| Compound | Space group | Case | Functional | Theoretical smallest direct gap [eV] | measured |
|---|---|---|---|---|---|
| ordered K0.8Na0.2Cl (010) | Immm | 6.2 Å thick layer | DFT-LDA | 4.772 | - |
| ordered Sr0.5Ca0.5Te (110) | P4/mmm | 9.7 Å thick layer | DFT-LDA | 1.772 | - |
| chalcopyrite CuInSe2 (110) | I-42d | 4.1 Å thick layer | HSEsol | 2.007 | bulk CuInSe2 (chalcopyrite, I-42d): band gap = 1.05 eV (direct) |
| AgNO2 | Imm2 | 2D slab, number of layers: 2 | PBE0@PBE | 3.909 | - |
| BiSbSeTe2 | Pm | - | r2SCAN+D3(BJ) | 0.410 | - |
| HO2Sc | Cmc21 | 2D slab, number of layers: 2 | HSEsol | 5.531 | - |
| 3C-CSi | F-43m | - | GLLB-SC | 5.607 | smallest direct gap = 5.8 eV (3C, X5v-X1c critical point transition, assigned with band calculation, reflectivity) |
| ε-InSe | P-6m2 | 2D slab, number of layers: 2 | PBE0@PBE | 2.292 | InSe (P-6m2): optical gap = 1.9 eV (film, 2 layers, 300 K, photoluminescence) |
| ordered Mg0.5Zn0.5Cl2 | P2/m | 2D slab, number of layers: 2 | HSE06@PBE | 6.051 | - |
| Ge4SSeTe2 | Pm | sheet, 2 layers | HSE06@PBE | 0.698 | - |
| AlAs3GaIn | Imm2 | - | DFT-LDA | 0.447 | - |
| IIn (010) | Cmcm | 18.6 Å thick layer | HSE06@PBE | 2.059 | - |